Compound; Symmetry; System; Theory; Remark; Result; experiment
CuO; P42/mmc; Ga substituting for Cu, 1 in 16; DFT-PBEsol; -; density of states within about 0.4 eV of the Fermi level 0.561 states/eV per atom; -
Ti-Ru-Ni-Al compound TiRuNiAl; F-43m; neutral missing nickel atom (V_Ni), 32-atom cell; HSEsol; -; density of states within about 0.4 eV of the Fermi level 0.399 states/eV per atom; -
Nb-Mn-In compound Nb3Mn8In; P3m1; niobium-site tantalum (Ta_Nb) (next to 1 In, 12 Mn and 3 Nb), 1 in 9; DFT (r2SCAN); doubtful; "density of states within about 0.4 eV of the Fermi level 0.917 states/eV per atom; spin polarisation near the Fermi level 20.05 %; net spin moment of the cell 24.67 μB; largest spin moment on one atom 2.334 μB"; -
CV2; P-3m1; -; BEEF-vdW; -; density of states within about 0.4 eV of the Fermi level 0.645 states/eV per atom; -
Sr2IrO4; I4/mmm; -; DFT (r2SCAN); -; density of states within about 0.4 eV of the Fermi level 0.431 states/eV per atom; -
V-Co compound V3Co13; Amm2; neutral missing cobalt atom (Va_Co) (site 6 of 7), 32-atom cell; DFT (r2SCAN); doubtful; "density of states within about 0.4 eV of the Fermi level 0.896 states/eV per atom; spin polarisation near the Fermi level -38.22 %; net spin moment of the cell 34.49 μB; largest spin moment on one atom 1.968 μB"; -
scandium zinc oxide (Sc3ZnO); P63/m; -; DFT-PBEsol; -; density of states within about 0.4 eV of the Fermi level 0.830 states/eV per atom; -
A15 PtMo3; -; platinum-site bismuth (Bi_Pt), 1 in 8; hybrid DFT (HSE06); -; density of states within about 0.4 eV of the Fermi level 0.736 states/eV per atom; -
yttrium copper silicide (Y3Cu4Si2); C2/m; -; GAM; -; density of states within about 0.4 eV of the Fermi level 0.562 states/eV per atom; -
Zr2Rh2Ag; P4/mbm; Hf substituting for Zr, 1 in 12; DFT (r2SCAN); -; density of states within about 0.4 eV of the Fermi level 0.630 states/eV per atom; -
HfNb2Al2; P4/mbm; Si substituting for Al, 1 in 12; HISS; -; density of states within about 0.4 eV of the Fermi level 0.406 states/eV per atom; -
Ti-Au compound Ti2Au; I4/mmm; -; HISS; -; density of states within about 0.4 eV of the Fermi level 0.364 states/eV per atom; -
Au4CuGa2; Pbam; neutral Au vacancy (13-fold site), 28-atom cell; vdW-DF3-opt2; -; density of states within about 0.4 eV of the Fermi level 0.319 states/eV per atom; -
SnHfNb2S8; P2/m; neutral Nb vacancy (site 1 of 2), 24-atom cell; rev-vdW-DF2; doubtful: the cell, or its vacuum, may be too small for this result; density of states within about 0.4 eV of the Fermi level 0.453 states/eV per atom; -
lanthanum platinum zinc silicide (LaPt2ZnSi); P4/nmm; -; SG4; -; density of states within about 0.4 eV of the Fermi level 0.689 states/eV per atom; -
Ru-Pt-Cu-Al compound RuPt2CuAl2; P-4m2; neutral missing ruthenium atom (V_Ru), 24-atom cell; r2SCAN+SOC; -; density of states within about 0.4 eV of the Fermi level 0.659 states/eV per atom; -
VW; Fd-3m; -; DFT-PBEsol; -; density of states within about 0.4 eV of the Fermi level 0.946 states/eV per atom; -
Ti-Ir compound Ti6Ir5; Cmmm; neutral iridium interstitial (Ir_i), 33-atom cell; optB88-vdW; -; density of states within about 0.4 eV of the Fermi level 0.899 states/eV per atom; -
yttrium copper silicide (YCuSi); P4/nmm; -; vdW-DF-cx; -; density of states within about 0.4 eV of the Fermi level 0.396 states/eV per atom; -
La-Ag-Al-In compound LaAg2AlIn; P4/mmm; -; vdW-DF3-opt1; -; density of states within about 0.4 eV of the Fermi level 0.628 states/eV per atom; -
scandium ruthenium iron carbide (ScRuFe2C); P4/mmm; neutral ruthenium on the iron site (Ru_Fe), 30-atom cell; DFT (r2SCAN); -; "density of states within about 0.4 eV of the Fermi level 0.603 states/eV per atom; spin polarisation near the Fermi level -50.37 %; net spin moment of the cell 19.07 μB; largest spin moment on one atom 2.193 μB"; -
V5S8; C2/m; -; OFR2; -; "density of states within about 0.4 eV of the Fermi level 0.602 states/eV per atom; spin polarisation near the Fermi level 16.57 %; largest spin moment on one atom 1.761 μB"; ordered moment 1.5 μB (for V, neutron diffraction)
Rh2ZnB; P21/m; neutral Rh-on-Zn antisite, 32-atom cell; HISS; -; density of states within about 0.4 eV of the Fermi level 0.254 states/eV per atom; -
Ca2PdRh3Ge2P2; C2; -; DFT-PBEsol; -; "density of states within about 0.4 eV of the Fermi level 0.534 states/eV per atom; energy of mixing from CaRh2GeP and CaPd2GeP in the I4mm structure 17.07 meV/atom"; -